Calculated properties

Formula  Symmetry  Functional  Remark  Result  measured
Na3U3NpN8  R-3m  DFT (r2SCAN)  -  electron effective mass mn* (density of states) 8.9 m_0; effective density of states at the conduction band edge at 300 K 6.7e+20 per cm³; energy of the next same-spin conduction band above the lowest conduction band 0.00 eV; energy separation to the opposite-spin conduction band minimum 0.13 eV; mh 10 m_0; mh* (DOS) 8.5 m_0  -
Ru2MgLa2  #15  DFT (r2SCAN)  -  bare conduction-electron plasma energy Ep 1.65 eV; smallest principal Drude plasma energy ħω_p 1.39 eV; lowest plasmon frequency 13.33 eV; percentage of solar radiation absorbed by an opaque slab 46 %; luminous transmittance T_lum for a 10 nm thin film 20 %; hyperbolic bandwidth 0.00 eV  -
InNi8Sc3  #160  DFT (r2SCAN)  -  bulk modulus B 159 GPa  -
Eu2BrClF2  #99  DFT (r2SCAN)  -  atomic volume 20.5 A^3/atom  -
C6H14F4N2O2Zr  #2  r2SCAN+rVV10  -  conduction-band effective mass 13.00 m_0  -
Na2Cu2Si4O11  P-1  r2SCAN+U  -  Cu 3d PDOS per atom integrated over occupied states 9.2; VBM-referenced center of mass of the occupied Cu 3d partial DOS -3.00 eV; Si 3p PDOS per atom integrated over occupied states 0.9; VBM-referenced center of mass of the occupied Si 3p partial DOS -4.88 eV; O 2p PDOS per atom integrated over occupied states 5.2; VBM-referenced center of mass of the occupied O 2p partial DOS -3.07 eV  -
Cu3Zr2Sc  #123  DFT (r2SCAN)  -  Sc-site Vzz -0.60 ×10²¹ V/m²; asymmetry parameter η of the Sc EFG tensor 0.00; magnitude of CQ(Sc) 3.20 MHz; highest NQR transition frequency for Sc 0.687 MHz; Zr-site Vzz 1.17 ×10²¹ V/m²; asymmetry parameter η of the Zr EFG tensor 0.00  -
Ag2VO2(AsO4)  P-1  hybrid DFT (HSE06)  -  theoretical minimum direct band gap 2.96 eV; theoretical Eg (with SOC) 2.88 eV  -
TaHfC2  #123  DFT (r2SCAN)  -  rigidity modulus 221 GPa; elastic modulus 531 GPa; Poisson coefficient 0.20; density 13.6 g/cc; B 293 GPa; universal anisotropic index 0.07  TaHfC2 (alloy, Fm-3m): Young's modulus 559.3 GPa; Ta0.5Hf0.5C (alloy, rock salt, Fm-3m): density 13.6 g/cm³ (X-ray diffraction)
SrCsAsS4  #11  r2SCAN+rVV10  -  mh* (∥ b) 0.50 m_0; mh* (3° from a) 13 m_0  -
C6H16Cl6N4O4Re  P-1  r2SCAN+rVV10  -  depth of the other spin channel's band edge below the valence band maximum 0.66 eV; conduction band edge splitting ΔEc between spin channels 0.49 eV  -
InCo2Nd  #51  DFT (r2SCAN)  4f levels left out  theoretical energy band gap 0.00 eV  -
dipotassium oxalate (K2C2O4)  #55  DFT (r2SCAN)  -  hull distance 33 meV atom⁻¹; cohesive energy 5.22 eV per atom; density 2.43 g/cc  -
C12H2AgCl2N4  #13  r2SCAN+rVV10  -  reflectance at 450 nm 17 %; reflectance at 550 nm 9 %; reflectance at 633 nm 9 %; reflectance at 650 nm 10 %  -
NiHI3  #2  r2SCAN+U+rVV10  -  formation energy from the elements -0.13 eV per atom  -
Ni3Sc  #194  DFT (r2SCAN)  -  magnitude of CQ(Ni) 5.19 MHz; highest NQR transition frequency for Ni 2.95 MHz  -
Fe2Ge3  #167  DFT (r2SCAN)  -  free-carrier plasma frequency 1.83 eV; r.m.s. Fermi speed 1.55 ×10⁵ m/s; resistivity–mean free path product (ρλ) 30.5 ×10⁻¹⁶ Ω m²; minimum plasma frequency 1.50 eV; Drude plasma energy (maximum over directions) 1.98 eV; ρλ product along the best axis 23.7 ×10⁻¹⁶ Ω m²  -
LaPt5Sb  R-3  DFT (r2SCAN)  -  La 5d contribution to N(EF) in states per eV per La atom 0.15; La 4f contribution to N(EF) in states per eV per La atom 0.045; Pt 5d contribution to N(EF) in states per eV per Pt atom 0.41; Sb 5s contribution to N(EF) in states per eV per Sb atom 0.028; Sb 5p contribution to N(EF) in states per eV per Sb atom 0.29  -
C7H10N2O6  P21  r2SCAN+rVV10  -  hull distance 189 meV atom⁻¹; cohesive energy 4.74 eV per atom; density 1.66 g/cc  -
AgPt8  #139  DFT (r2SCAN)  -  N(EF) with SOC 1.32 per eV per atom  -
As2TeSeI2  #6  r2SCAN+rVV10  -  mean Bader atomic volume of arsenic 19.3 Å3; mean Bader atomic volume of tellurium 36.9 Å3; mean Bader atomic volume of selenium 32.1 Å3; mean Bader atomic volume of iodine 40.9 Å3  -
Nd3Si2O8Cl  Pnma  r2SCAN shifted to the HSE06 gap  -  n (E ∥ a, λ = 589 nm) 1.82; index of refraction along b at a wavelength of 589 nm 1.83; real part of the refractive index for E ∥ c at 589 nm 1.84  -
Pt2IrMg4  #166  DFT (r2SCAN)  -  reflectance at 450 nm 57 %; reflectance at 550 nm 63 %; reflectance at 633 nm 67 %; reflectance at 650 nm 67 %  -
T′-phase lanthanum cuprate  -  hybrid DFT (HSE06)  -  theoretical energy band gap 2.23 eV  -
Tl5AuCl8  I-4  r2SCAN+rVV10  -  hull distance 47 meV atom⁻¹; cohesive energy 2.87 eV per atom; density 6.19 g/cc; ΔHf (incl. SOC) -0.947 eV per atom  -
NpLi7O6  #146  DFT (r2SCAN)  -  electron mass m* in the basal (ab) plane 31 m_0; c-axis electron effective mass 23 m_0  -
PuO(CO3)  P63/mmc  DFT (r2SCAN)  -  energy offset ΔE to the next same-spin valence band 0.00 eV  -
Zn8Au2Cu3  #65  DFT (r2SCAN)  -  dNN(Cu–Zn) 2.51 Å; dNN(Au–Zn) 2.56 Å  -
NaSn(HPO4)F  Pnma  r2SCAN+rVV10  -  conduction-band effective mass 1.10 m_0  -
Al3RhY  #62  DFT (r2SCAN)  -  volume-normalised absorption cross-section of a small spherical particle in water over 400–700 nm 19 μm²/μm³; volume-normalised absorption cross-section of a small spherical particle in water over 700–1350 nm 6.2 μm²/μm³  -
gallium orthophosphate (GaPO4)  #82  DFT (r2SCAN)  -  atomic volume 14.9 A^3/atom  GaPO4 (P3121): volume 12.74 Å³/atom (293 K, diffraction)
LaAl3B4O12  #155  DFT (r2SCAN)  -  La-site Vzz -8.35 ×10²¹ V/m²; asymmetry parameter η of the La EFG tensor 0.00; magnitude of CQ(La) 41.6 MHz; highest NQR transition frequency for La 8.91 MHz; Al-site Vzz 0.44 ×10²¹ V/m²; asymmetry parameter η of the Al EFG tensor 0.21  -